Calculated properties

Crystal; Symmetry; System; Functional; Remark; Result; observed
Ag2GeS3; Cc, monoclinic; Cd_Ag defect (site 1 of 2), 1 out of 12; r²SCAN; -; "calculated largest gap near EF 0.566 eV; calculated HOMO-LUMO gap 0.000 eV"; Ag2GeS3 (Cmc21): optical gap = 2.04 eV (extrapolated as for an indirect gap, at an unstated temperature, by diffuse reflectance, on a polycrystalline sample)
HfSnS2Se2; C2, monoclinic; neutral S_Sn defect, supercell size: 24 atoms; HSE; -; "calculated largest gap near EF 0.613 eV; calculated HOMO-LUMO gap 0.613 eV"; -
Na2GeHfSe4; P2/m, monoclinic; neutral V_Na defect (site 2 of 2), supercell size: 32 atoms; HSE; -; "calculated largest gap near EF 0.951 eV; calculated HOMO-LUMO gap 0.000 eV"; -
alpha-TeO2; P41212; -; HSE; -; "calculated largest gap near EF 4.157 eV; calculated HOMO-LUMO gap 4.157 eV"; optical gap = 3.75 eV (α)
K3AlO3; C2/m, monoclinic; Cd_Al defect, 1 out of 4; HSE; -; "calculated largest gap near EF 2.414 eV; calculated HOMO-LUMO gap 1.526 eV; net spin magnetic moment per cell 1 μ_B; maximum spin magnetic moment on a single atom 0.474 μ_B"; -
BaLa2S4; Cmcm, orthorhombic; -; HISS; -; "calculated largest gap near EF 2.815 eV; calculated HOMO-LUMO gap 2.815 eV"; -
GaAl6BN8; F-43m, cubic; neutral B_N defect (next to 1 B), supercell size: 32 atoms; HSE; doubtful: the moment doesn't fit the electron count, so bands are partly filled on this k-mesh; "calculated largest gap near EF 0.564 eV; calculated HOMO-LUMO gap 0.000 eV; net spin magnetic moment per cell 1 μ_B; maximum spin magnetic moment on a single atom 0.309 μ_B"; -
Y2Sc4InN7; C2/m, monoclinic; -; DD-RSH-CAM; -; "calculated largest gap near EF 1.693 eV; calculated HOMO-LUMO gap 1.693 eV"; -
AgBiW2O8; I-4, tetragonal; neutral O_i defect, supercell size: 24 atoms; GW (G₀W₀@r2SCAN); -; "calculated largest gap near EF 2.373 eV; calculated HOMO-LUMO gap 1.180 eV"; -
NiAs-type BaO; P63/mmc; -; DFT-LDA; -; "calculated largest gap near EF 2.385 eV; calculated HOMO-LUMO gap 2.385 eV"; BaO (Fm-3m): band gap = 3.9 eV
Ca2Au4SO7; P1, triclinic; mid pair; r²SCAN; -; "calculated largest gap near EF 1.674 eV; calculated HOMO-LUMO gap 1.674 eV"; -
Zn3Mo2O9; P21/m; Cd substituting for Zn (site 3 of 3), 1 in 6; HSE; -; "calculated largest gap near EF 4.455 eV; calculated HOMO-LUMO gap 4.455 eV"; -
Na4MgSi2Se6; C2, monoclinic; neutral V_Se defect (site 1 of 3), supercell size: 26 atoms; HSE; -; "calculated largest gap near EF 2.664 eV; calculated HOMO-LUMO gap 2.664 eV"; undoped Na4MgSi2Se6 (monoclinic, C2): band gap = 2.85 eV
CaFeO2Cl; C2/m, monoclinic; Na_Ca defect, 1 out of 6; HSE; "not the ground state; doubtful"; calculated largest gap near EF 1.428 eV; -
ZnIn6GeN8; Pm, monoclinic; -; PBE0; -; "calculated largest gap near EF 1.507 eV; calculated HOMO-LUMO gap 1.507 eV"; -
In4Al3P3As4; Cm, monoclinic; -; GGA-PBEsol; -; "calculated largest gap near EF 0.444 eV; calculated HOMO-LUMO gap 0.444 eV"; -